Simulation summary

At the HISS+SOC level, Mg4SnSe2Te3 [R3m] (-2% biaxial strain in the (0001) plane) shows an average volume per atom of 24.4 Å^3/atom.

According to r²SCAN+SOC, TiPt2Ga [P6_3/mmc, hexagonal] has an average volume per atom of 16.0 Å^3/atom.

At the vdW-DF2 level, baddeleyite-type TaNO (+2% biaxial (001) strain at constant perpendicular cell length) shows a computed minimum vertical band gap of 2.164 eV. As measured, unstrained TaNO (P21/c) has a smallest direct gap of 2.67 eV (powder, optical).

According to rSCAN, ZrNbGe2Sb2 [P4mm] has an average volume per atom of 20.0 Å^3/atom.

According to PET-OMat-S (machine-learned potential), YHfNi [P4/nmm, tetragonal] has a Voigt–Reuss–Hill shear modulus of 33.17 GPa, an E_Hill of 87.94 GPa, an elastic constant C11 of 130.1 GPa, an elastic constant C12 of 62.35 GPa, an elastic constant C13 of 57.46 GPa and an elastic constant C33 of 141.7 GPa.

At the DFT-PBEsol level, HfIrCuSn [I-4m2, tetragonal] shows a formation energy per atom of -0.47 eV per atom.

At the DSH+SOC level, Ca2In4S5O3 [Cm, monoclinic] shows a computed VBM–CBM gap of 2.66 eV.

According to PET-OMat-S (machine-learned potential), KRhF6 [R-3] (at 15 GPa) (remark: without LO-TO splitting) has a maximum zone-center phonon frequency (no LO-TO splitting) of 656 1/cm.

At the DFT-r2SCAN level, Sc2Si [Cmcm, orthorhombic] (keeping the Y2Si lattice) shows a mean distance to the closest neighbouring atom of 2.908 Å and an average first-shell bond length around the Sc site of 3.281 Å.

At the DFT (LDA) level, TaWIr6 [P4/mmm, tetragonal] shows an average volume per atom of 14.3 Å^3/atom.

At the N12 level, HfCuAg3Zn [R3m] shows a formation energy per atom of 0.14 eV per atom.

According to DFT-r2SCAN, Cu6InGa [P-6m2] has a formation energy per atom of -0.04 eV per atom.